When rhombohedral C6Pb3Si (R3m) is calculated with r²SCAN+rVV10, the D(E) averaged from about 0.2 eV below to about 0.2 eV above EF is 0.269 states/eV per atom.
When tetragonal AuNiPdZn3 (I4/mmm) is calculated with PET-OMAD-S (machine-learned potential), the cell volume per atom is 13.4 Å^3/atom.
We ran MS2 on rhombohedral CrMg3O6 (R3) (in the Mg3MoO6 lattice) and found that its theoretical min. direct gap is 1.083 eV.
When NbTi2SiC4 (P3m1) is calculated with hybrid DFT (HSE06) (remark: doubtful: it includes the strain energy of another functional's geometry), the formation energy is -0.15 eV atom⁻¹.
When Cu9In2Ge (P4/mmm) is calculated with DFT (PBEsol), the bulk elastic modulus is 138 GPa.
We ran PBEsol+DMFT on tetragonal Al4InRhSc (P4/mmm) and found that its highest long-lived on-site d-electron moment in the paramagnetic (PM) phase is 0.033 μ_B, its largest unscreened (instantaneous) d-shell local moment is 1.090 μ_B and its quasi-particle mass in units of the bare band mass is 1.010.
We ran MS1 on orthorhombic NO2YZr (I2_12_12_1) (at a pressure of 8 GPa) and found that its theoretical min. direct gap is 3.232 eV.
We ran DFT (PBEsol) on rhombohedral B2CPu (R-3m) (+3% (10-10) biaxial strain) and found that its c is 10.93 Å, its D_calc is 10.11 g/cm3, its mean distance to the closest neighbouring atom is 1.746 Å, its shortest B–X distance (X in the first shell) is 1.486 Å, its distance from B to its farthest first-shell neighbor is 1.511 Å and its out-of-plane strain ε⊥ for the (10-10) orientation is -1.162 %. In experiments on unstrained B2CPu (ThB2C-type rhombohedral, R-3m), a = 6.509, c = 10.818 Å (single crystal, 295 K, hexagonal setting, single-crystal X-ray diffraction).
When tetragonal Cr2MoN2Nb (P4mm) is calculated with WC, the D(E) averaged from about 0.2 eV below to about 0.2 eV above EF is 0.421 states/eV per atom.
When Ru6Cd5P (Immm) (at 5 GPa) is calculated with DFT (PBEsol), the cell volume per atom is 15.1 Å^3/atom.
When rhombohedral Hf4LaO14Y3 (R-3m) (-1% (0001) biaxial strain) is calculated with DFT (PBEsol), the average electron effective mass is 0.66 mₑ.
We ran MACE-MPA-0+D3(BJ) (machine-learned potential) on monoclinic ordered Al0.5In0.5Cl3 (C2/c) and found that its cell volume per atom is 25.0 Å^3/atom.
When SrPd3Cu2 (P6/mmm) is calculated with DFT (r2SCAN) (remark: doubtful: two programs disagree under PBEsol), the real refractive index (193 nm) is 1.017.
When cubic AgAlNiTi (F-43m) is calculated with PET-OMat-S (machine-learned potential) (remark: without LO-TO splitting), the maximum zone-center phonon frequency (no LO-TO splitting) is 320 cm⁻¹.
When tetragonal BaBiFSe2 (P4/nmm) is calculated with WC, the cell volume per atom is 26.5 Å^3/atom.
When hexagonal Fe2GaLa (P6_3/mmc) is calculated with DFT (PBEsol), the cell volume per atom is 18.4 Å^3/atom.
We ran DFT (r2SCAN) on MgAu2Ga (P63/mmc) (+0.5% biaxial strain in the (11-20) plane) and found that its cell volume per atom is 18.1 Å^3/atom. In experiments on unstrained MgAu2Ga (P63/mmc), the volume is 17.91 Å³/atom (297 K, diffraction).
We ran rev-vdW-DF2 on monoclinic S8Ta5 (C2/m) and found that its cell volume per atom is 17.9 Å^3/atom.
When orthorhombic BiLa4SSe2 (Fmmm) is calculated with SevenNet-l3i5 (machine-learned potential), the lowest Γ-point phonon frequency excluding acoustic modes (imaginary reported as negative) is 34.26 cm⁻¹.
We ran QSGW on HfZrO4 (Pm) and found that its theoretical band gap is 6.28 eV.
We ran hybrid DFT (HSE06) on WV2CrN4 (Cmmm) and found that its theoretical band gap is 0.00 eV.
We ran MS-PBEl on monoclinic Ge2S4SnTe2 (Cm) (remark: doubtful: it includes the strain energy of another functional's geometry) and found that its formation energy is -0.08 eV atom⁻¹.
When trigonal Se2Te2TiZr (P3m1) (at a pressure of 1.5 GPa) is calculated with r²SCAN+rVV10, the D(E) averaged from about 0.2 eV below to about 0.2 eV above EF is 0.275 states/eV per atom.
We ran DFT (PBEsol) on trigonal Co3Fe2Ge (P-3m1) and found that its formation energy is -0.14 eV atom⁻¹.